Computed values

Zn2Hg4CdBeTe8 (Cm, monoclinic)
functional: r²SCAN
average volume per atom: 32.0 Å³ per atom

PbNiLu (P63mc, hexagonal)
functional: r²SCAN
average volume per atom: 20.6 Å³ per atom

PdWTe3Se (P3m1, trigonal)
functional: PET-OMAD-S (machine-learned potential)
average volume per atom: 23.4 Å³ per atom

Fe2Ni4SeS3 (Cm)
functional: GGA-PBEsol
average volume per atom: 12.1 Å³ per atom

Al5Cu4Rh (C2/m, monoclinic), +1.5% biaxial strain in the (010) plane
functional: HISS
average volume per atom: 14.3 Å³ per atom

WU2 (I4/mmm, tetragonal)
functional: HSE03
average volume per atom: 18.6 Å³ per atom

PCl2 (P-1, triclinic)
functional: vdW-DF-C09
average volume per atom: 24.3 Å³ per atom

LuGa2Al2 (I4/mmm), -1% biaxial strain in the (001) plane
functional: r²SCAN-L
average volume per atom: 18.1 Å³ per atom

Ga2Mg (I4/mmm, tetragonal)
functional: WC
average volume per atom: 18.5 Å³ per atom
expt.: Ga2Mg (P63/mmc): volume 19.01 Å³/atom (diffraction)

ordered Ta1.5Nb1.5W (Imm2, orthorhombic), at 8 GPa
functional: GGA-PBEsol
average volume per atom: 16.4 Å³ per atom

Sc2ZrNiCu2Al3 (Amm2), +2.25% biaxial strain in the (100) plane
functional: r²SCAN+rVV10
average volume per atom: 16.3 Å³ per atom

HgSn4PbSe6 (P2/m, monoclinic), +2% biaxial strain in the (010) plane
functional: r²SCAN
average volume per atom: 27.6 Å³ per atom